DFT results

| crystal | symmetry | case | method | remark | result | experiment |
|---|---|---|---|---|---|---|
| L12 ZrRh₃ | - | (111) plane strained biaxially by +3.6% | HSE06 hybrid DFT | - | V/N 15.7 Å3/atom | unstrained ZrRh3 (Pm-3m): volume = 15.14 Å³/atom (diffraction) |
| AgTl₂AlF₆ | Fm3̄m, cubic | - | LAK | - | V/N 15.6 Å3/atom | - |
| CaNiGa₆ | P4/mmm, tetragonal | - | r2SCAN meta-GGA | - | ab-plane electron-phonon resistivity at 300 K 11.57 micro-ohm cm; e-ph resistivity at 300 K (I ∥ c) 25.63 micro-ohm cm; electron-phonon interaction constant lambda 0.421; electron mean free path at 300 K 10.89 nm | - |
| Hg₂OTe | Cm, monoclinic | - | HSE06 hybrid DFT | doubtful: it includes the strain energy of another functional's geometry | enthalpy of formation -0.12 eV atom⁻¹ | - |
| Cu₂HgSnS₂Te₂ | Fmm2, orthorhombic | - | LAK | - | N(E) within ~0.2 eV of E_F 0.058 states/eV per atom | - |
| Gd₃GaO | Pm3̄m, cubic | - | PBEsol+U | not the ground state | net magnetic moment μ 4.37 μ_B/atom | - |
| hcp Al | P6₃/mmc, hexagonal | - | LDA (VWN) | - | N(E) within ~0.2 eV of E_F 0.407 states/eV per atom; average Fermi velocity 15.16 10⁵ m/s | - |
| SrZrAs₂O₈ | C2/m, monoclinic | - | HSE06 hybrid DFT | - | enthalpy of formation -2.28 eV atom⁻¹ | - |
| Mg₂Pb₃S₃Se₂ | R3̄m, rhombohedral | - | HSE06 hybrid DFT | - | calculated minimum direct band gap 1.381 eV | - |
| BaAl₂SnO₆ | P3̄m1, trigonal | - | HSE06+D3(BJ) | - | calculated minimum direct band gap 3.159 eV; m_h* (harmonic average over directions) 2.774 mₑ | - |
| ScZnAlO₄ | Imma, orthorhombic | in the ScZnGaO₄ lattice | GW (G0W0 from PBE) | - | calculated E_gap 5.03 eV | - |
| Ge₇Si | Cm, monoclinic | - | GFN1-xTB (tight binding) | without LO-TO splitting | highest Γ-point phonon frequency 310 1/cm | - |
| CoPtF₆ | R3̄, rhombohedral | +1.6% biaxial strain parallel to (101̄0), zero out-of-plane strain | r2SCAN meta-GGA | - | wavenumber of the lowest-lying optical phonon at the Brillouin zone centre (negative if imaginary) 134.2 1/cm | - |
| TaWMo₄ | Cmmm, orthorhombic | - | rev-vdW-DF2 | - | enthalpy of formation -0.09 eV atom⁻¹ | - |
| Na₂NiPd₂Se₄ | Fmmm, orthorhombic | - | DFT (PBEsol) | - | maximum zone-centre phonon frequency ω_max of the modelled cell 298.3 1/cm; energy relative to the composition-weighted average of Na₂Pd₃Se₄ and Na₂Ni₃Se₄ in their Fmmm forms -0.175 meV atom⁻¹ | - |
| CuPSe | Pmn2₁, orthorhombic | - | DFT (PBEsol) | - | room-temperature resistivity 29.2 micro-ohm cm | - |